Computed values

Q: What does PET-OMat-S (machine-learned potential) give for ordered Mg$_{0.25}$Hg$_{0.75}$Te (space group P3m1)?
A: The average volume per atom is 36 Å³/atom.

Q: What does r2SCAN meta-GGA give for FrLi$_{3}$S$_{2}$ (space group P$\bar{3}$m1)?
A: The average volume per atom is 34 Å³/atom.

Q: What does MS0 give for CGe$_{2}$SiSn$_{4}$ (space group Amm2)?
A: The average volume per atom is 25 Å³/atom.

Q: What does HSE06 hybrid DFT give for Se$_{2}$SnTa (space group P$\bar{6}$m2)?
A: The average volume per atom is 23 Å³/atom.

Task: estimate the vdW-DF3-opt1 result for As$_{2}$CsMg$_{4}$P (space group P4/mmm) (+2% biaxial strain parallel to (100)).
Answer: average volume per atom 26 Å³/atom

Q: What does DFT (PBEsol) give for CSc$_{2}$ (space group Pnnm)?
A: The average volume per atom is 16 Å³/atom.

Task: estimate the PET-OMat-S (machine-learned potential) result for AuBi$_{3}$Co (space group P2$_{1}$/m) (-1% biaxial strain parallel to (001)).
Answer: average volume per atom 25 Å³/atom

Q: What does BEEF-vdW give for InIrLi$_{2}$ (space group F$\bar{4}$3m)?
A: The average volume per atom is 16 Å³/atom.
Experimentally, InIrLi2 (Fm-3m) has a volume of 17.01 Å³/atom (diffraction).

Q: What does DFT (PBEsol) give for AlHfIrMg (space group F$\bar{4}$3m)?
A: The average volume per atom is 16 Å³/atom.

Task: estimate the HSE06 hybrid DFT result for AsLaORu (space group P4/nmm).
Answer: average volume per atom 18 Å³/atom

Task: estimate the PET-OMat-S (machine-learned potential) result for AlAs$_{3}$Ga$_{2}$ (space group P3m1) (+2.4% biaxial strain parallel to (0001)).
Answer: average volume per atom 25 Å³/atom

Task: estimate the r2SCAN+SOC result for GeLuTi (space group P4/nmm).
Answer: average volume per atom 20 Å³/atom

Task: estimate the SevenNet-l3i5 (machine-learned potential) result for L10 CoPt ([001] axis strained uniaxially by +2%).
Answer: average volume per atom 14 Å³/atom
When unstrained CoPt (P4/mmm) is measured, the volume is 13.34 Å³/atom (diffraction).

Q: What does HSE12s give for Au$_{4}$BaCaMg$_{2}$Sn$_{2}$ (space group C222)?
A: The average volume per atom is 25 Å³/atom.

Q: What does PET-OMat-S (machine-learned potential) give for BaYZn$_{4}$ (space group C2/m)?
A: The average volume per atom is 24 Å³/atom.

Q: What does SOGGA give for ordered GaAs$_{0.2}$Sb$_{0.8}$ (space group Cm)?
A: The average volume per atom is 27 Å³/atom.